First-principles data

| formula | symmetry | theory | remark | result | experiment |
|---|---|---|---|---|---|
| ZrCrAl5 | P4/mmm | DFT (r2SCAN) | - | shortest Cr–Al distance 2.52 Å; shortest Al–Al distance 2.80 Å; shortest Zr–Al distance 2.91 Å | - |
| AgRhF6 | P21/c | DFT (r2SCAN) | - | average QTAIM charge of Ag 1.25 e; average QTAIM charge of Rh 2.09 e; average QTAIM charge of F -0.56 e | - |
| K3Na2InO4 | P21/c | DFT (r2SCAN) | - | elastic shear modulus 19.7 GPa; E-modulus 51.5 GPa; Poisson's ratio (μ) 0.31; ρ_calc 3.22 g/cc; K 44.4 GPa; universal elastic anisotropy (AU) 0.43 | - |
| CsPdRhF6 | Imma | DFT (r2SCAN) | - | Cs 5p electron count per atom (filled states) 6.0; occupied Cs 5p band center relative to the valence band maximum -7.04 eV; Pd 4d electron count per atom (filled states) 8.3; occupied Pd 4d band center relative to the valence band maximum -1.89 eV; Rh 4d electron count per atom (filled states) 7.1; occupied Rh 4d band center relative to the valence band maximum -2.15 eV | - |
| AgScTe2 | P-3m1 | r2SCAN+rVV10 | - | effective mass of electrons 0.56 m₀ | - |
| Ta2CSe2 | R-3m | r2SCAN+rVV10 | - | ε2^inter(3 eV) 10; ε2^inter(5 eV) 9.7 | - |
| Na3Ag3W2O6F6 | R-3 | DFT (r2SCAN) | - | elastic shear modulus 14.8 GPa; E-modulus 41.0 GPa; Poisson's ratio (μ) 0.38; ρ_calc 5.97 g/cc; K 57.1 GPa; universal elastic anisotropy (AU) 0.95 | - |
| Mg5AgAu6 | Immm | DFT (r2SCAN) | - | DOS at EF 0.26 per eV per atom | - |
| Y2Bi2O7 | Cm | DFT (r2SCAN) | - | O 2p electron count per atom (filled states) 4.9; occupied O 2p band center relative to the valence band maximum -1.95 eV | - |
| La2IrCu | P21/m | DFT (r2SCAN) | - | unscreened Drude plasma frequency ħω_p 3.96 eV; minimum principal-axis bare plasma energy ħω_p,min 3.36 eV; first (lowest) plasmon energy 12.01 eV; percentage of solar radiation absorbed by an opaque slab 44 %; T_vis of a 10 nm film 27 %; width of the energy range where the principal components of Re ε differ in sign 0.00 eV | - |
| Ba3GaAlSi2 | Imm2 | DFT (r2SCAN) | - | average QTAIM charge of Ba 1.16 e; average QTAIM charge of Ga -0.91 e; average QTAIM charge of Al 0.91 e; average QTAIM charge of Si -1.75 e | - |
| Pd12Au6Sn | R-3 | DFT (r2SCAN) | - | average volume of palladium atoms by Bader partitioning 15.3 Å³; average volume of gold atoms by Bader partitioning 17.2 Å³; average volume of tin atoms by Bader partitioning 15.1 Å³ | - |
| Mg2ZrNi | P4mm | DFT (r2SCAN) | - | reflectance dip wavelength 580 nm; dip reflectance 46 % | - |
| TiFePtAl | F-43m | DFT (r2SCAN) | metallic, and in good metals electrons carry most of the heat | B/G 2.13; longitudinal sound velocity 5.46 km/s; S-wave velocity VS 2.93 km/s; mean sound velocity vm 3.28 km/s; Debye temperature 406 K; minimum phonon thermal conductivity 1.1 W m-1 K-1 | - |
| La3Mg2Al7 | R-3m | DFT (r2SCAN) | - | average volume per atom 22.0 Å³ per atom | - |
| Hg2P2Se6 | C2/c | r2SCAN+rVV10 | - | rate of change of the band gap with pressure -52.9 meV/GPa; calculated dE_g/d ln V 1.23 eV; calculated dE_g^dir/d ln V 1.13 eV; K 23.3 GPa | bulk modulus = 29.7 GPa (synchrotron powder XRD in a diamond anvil cell at room temperature) |